DFT results

BeSeTeZn in Pmm2, no. 25 (+3.6% [001] uniaxial strain, lateral dimensions fixed) was studied in HSE06, where its computed smallest valence-to-conduction band gap at the same k-point equals 2.268 eV.

Within DD-RSH-CAM, AlB₂N₃ in Imm2, no. 44 is found to have a computed smallest valence-to-conduction band gap at the same k-point of 5.658 eV.

Within PBEsol, Cd₅Mg₂STe₆ in R3m, no. 160 is found to have a computed smallest valence-to-conduction band gap at the same k-point of 0.450 eV.

Within HSE06, STeTl in P1, no. 1 (+2.25% biaxial strain in (001), no Poisson relaxation) is found to have a computed smallest valence-to-conduction band gap at the same k-point of 1.776 eV.

Within LC-ωPBE, O₂Si in I4₁/amd, no. 141 is found to have a computed smallest valence-to-conduction band gap at the same k-point of 15.24 eV. In the lab, O2Si (P42/mnm) shows an optical gap of 8.75 eV (single crystal, 290 K, optical absorption threshold).

Within HSE06, AlBN2 in Cm (+1% biaxial strain in the (010) plane, other dimensions held) is found to have a computed smallest valence-to-conduction band gap at the same k-point of 3.982 eV.

AlLi₅O₄ in P2/m, no. 10 was studied in MS-PBEl, where its computed smallest valence-to-conduction band gap at the same k-point equals 5.587 eV.

ordered Ga₀.₂₅Al₀.₇₅Sb in Amm2, no. 38 was studied in PBEsol, where its computed smallest valence-to-conduction band gap at the same k-point equals 0.482 eV.

Within optB86b-vdW, AuCl₃Pb in Pm, no. 6 is found to have a computed smallest valence-to-conduction band gap at the same k-point of 3.168 eV.

Within HISS, InSbSeTe₂ in C2/m, no. 12 (+3% [010] uniaxial strain, lateral dimensions fixed) is found to have a computed smallest valence-to-conduction band gap at the same k-point of 0.641 eV.

Within PBEsol, Ru₂SiZr in Fm3̄m, no. 225 (at 6 GPa) is found to have a computed smallest valence-to-conduction band gap at the same k-point of 0.387 eV.

ordered Zr₀.₂₅Ti₀.₇₅S₂ in R3̄m, no. 166 (at 3 GPa) was studied in GFN1-xTB (tight binding) (remark: doubtful: the gap is so narrow that the bands may be crossed or inverted), where its computed smallest valence-to-conduction band gap at the same k-point equals 0.109 eV.

CIn₂ in P6₃/mmc, no. 194 was studied in HISS (remark: doubtful), where its computed smallest valence-to-conduction band gap at the same k-point equals 0.761 eV.

Within HSE06, Ga₃In₃P₄Sb₂ in Cm, no. 8 is found to have a computed smallest valence-to-conduction band gap at the same k-point of 0.733 eV.

Within rVV10, S₂Sb₆Se₂Te₅ in C2/m, no. 12 (remark: doubtful: the gap is so narrow that the bands may be crossed or inverted) is found to have a computed smallest valence-to-conduction band gap at the same k-point of 0.204 eV.

Within HSE06, ordered Mg₀.₇₅Cd₀.₂₅Te in P4̄3m, no. 215 (at 1 GPa) is found to have a computed smallest valence-to-conduction band gap at the same k-point of 2.802 eV. As measured, Mg0.75Cd0.25Te (alloy, F-43m) has a band gap of 2.8 eV (film).

Within GFN1-xTB (tight binding), PtS in P4₂/m, no. 84 (-3% uniaxial deformation along [110]) (remark: doubtful: the gap is so narrow that the bands may be crossed or inverted) is found to have a computed smallest valence-to-conduction band gap at the same k-point of 0.273 eV. Measurements on unstrained PtS (P42/mmc) find a band gap of 0.64 eV (thermal gap).

CuInO₃SSr₂ in P4/nmm, no. 129 (+1.6% biaxial strain parallel to (001)) was studied in HSE06, where its computed smallest valence-to-conduction band gap at the same k-point equals 1.943 eV, its E(ε) − E(0) equals 4.697 meV/atom and its half-trace of the in-plane stress tensor (compression negative) equals 2.823 GPa. Experimentally, unstrained CuInO3SSr2 (P4/nmm) has a band gap of 2.29 eV (powder, diffuse reflectance).

Within HSE06, CdAlPS in R3m is found to have a computed smallest valence-to-conduction band gap at the same k-point of 2.803 eV.

Ga₂MgO₄ in Cmcm, no. 63 (in the MgAl₂O₄ lattice) was studied in HSE06, where its computed smallest valence-to-conduction band gap at the same k-point equals 5.962 eV.

Al₂Se₄Zn in P4̄2m, no. 111 was studied in TASK, where its computed smallest valence-to-conduction band gap at the same k-point equals 3.788 eV. Measurements on Al2Se4Zn (I-4) find a band gap of 3.52 eV (13 K, optical energy gap).

Within PBEsol, orthorhombic Br₃CsPb (-2.4% uniaxial deformation along [100]) is found to have a computed smallest valence-to-conduction band gap at the same k-point of 2.836 eV.

Within GW (G0W0 from PBE), C₆HfSi₅ in R3, no. 146 is found to have a computed smallest valence-to-conduction band gap at the same k-point of 2.850 eV.

AgBr₃Sn in P1, no. 1 was studied in HSE06, where its computed smallest valence-to-conduction band gap at the same k-point equals 3.389 eV.